Sb6Se2Te7 (C2/m) was studied in r2SCAN+D3(BJ), where its unit-cell edge length a equals 7.305 Å, its b lattice parameter equals 12.69 Å and its unit-cell edge length c equals 10.48 Å. Within DFT-PBE, a neutral Au-on-Pd antisite in L12 PdAu3 (Pm-3m) (32-atom cell) is found to have a density of electronic states g(E) within roughly 0.4 eV on either side of the Fermi level of 0.351 states/eV per atom. Hf4ZnSi (I422) was studied in PET-OMAD-S (machine-learned potential), where its V/N equals 18.5 Å3/atom. Within PET-MAD-S 1.6 (machine-learned potential), ordered AlP0.5As0.5 (C2) is found to have a V/N of 21.7 Å3/atom. A (010) film of NbMn (about 11 Å thick ({110} on the underlying cubic axes), with Cr for the outermost Mn) was studied in DFT-PBE, where its E_vac − EF equals 4.55 eV. Within DFT-r2SCAN, LiCa4GaAs4 (Cm) (remark: doubtful: it includes the strain energy of another functional's geometry) is found to have a formation enthalpy of -1.17 eV/atom. Within LDA+U, MoO3 (P6/mmm) is found to have a V/N of 14.6 Å3/atom. In experiments on MoO3 (Pnma), the volume is 12.69 Å³/atom (diffraction). Within PBE+D3(BJ), a sheet of epsilon-indium(II) selenide (P-6m2) (1 layer) is found to have a formation enthalpy of -0.41 eV/atom. Within DFT-PBEsol, V2CP MAX phase(11-20) (P63/mmc) (7.6 Å film) is found to have an E_vac − EF of 4.48 eV. The Sn_In defect (site 1 of 3) in ordered InAs0.8Sb0.2 (I-4m2) (10% Sn) was studied in PBE+D3, where its calculated E_LUMO − E_HOMO equals 0.000 eV. Within rev-vdW-DF2, the neutral Mo_Se defect (next to 3 Mo) in WMoSe2Te2 (P3m1) (24-atom cell) is found to have an average outward movement of the atoms coordinating the defect site of -0.114 Å and a largest host-atom relaxation distance of 0.117 Å. Within DFT (LDA), the neutral V_O defect (site 3 of 6) in ordered Hf0.25Zr0.75O2 (Amm2) (24-atom cell) is found to have a calculated largest eigenvalue gap in the neighborhood of the Fermi level of 2.831 eV and a calculated E_LUMO − E_HOMO of 0.907 eV.